DFT results

PET-OMAD-S (machine-learned potential) predicts that O3SeZn4 [No. 215] has a K0 of 113 GPa.
PET-OMAD-S (machine-learned potential) gives rock salt OSr [No. 225] (at 9 GPa) a K0 of 131 GPa. In the lab, OSr (Fm-3m) at ambient pressure shows a bulk modulus of 88 GPa (ultrasonic pulse-echo).
PBEsol gives KLiBr2 [P4/mmm] a K0 of 20 GPa.
PET-OMAD-S (machine-learned potential) gives CaIrSi3 [No. 107] a K0 of 109 GPa.
PBEsol gives IrNiRu2 [No. 156] a K0 of 321 GPa.
PET-OMAD-S (machine-learned potential) gives full-Heusler HfNi2Sn [Fm-3m] a K0 of 156 GPa.
PBEsol predicts that Ge3Si [No. 115] (-1.5% biaxial strain in the (001) plane) has a K0 of 82 GPa.
SevenNet-0 (machine-learned potential) gives InN [F-43m] a K0 of 116 GPa. Experimentally, InN (wurtzite, P63mc) has a bulk modulus of 140 GPa (X-ray).
PBEsol predicts that GeSi2Sn [No. 42] (-1% uniaxial strain along [010]) has a K0 of 65 GPa.
PET-OMAD-S (machine-learned potential) predicts that Al2AsP [No. 160] has a K0 of 75 GPa.
PBEsol gives sellaite (F2Mg) a K0 of 98 GPa. In experiments on it, the bulk modulus is 105.1 GPa (Brillouin scattering at room temperature).
EAM (force field) predicts that AgFe3 [No. 221] has a K0 of 112 GPa.
PET-OMAD-S (machine-learned potential) gives Al6TaV [No. 65] a K0 of 127 GPa.
PBEsol predicts that zinc blende GaP (at 0.5 GPa) has a K0 of 87 GPa. When GaP (cubic, F-43m) at ambient pressure is measured, the bulk modulus is 89 GPa.
LDA gives fcc Ag a K0 of 139 GPa. When it is measured, the bulk modulus is 103 GPa (fcc, isothermal).
PBEsol predicts that OSr4Te3 [No. 221] has a K0 of 39 GPa.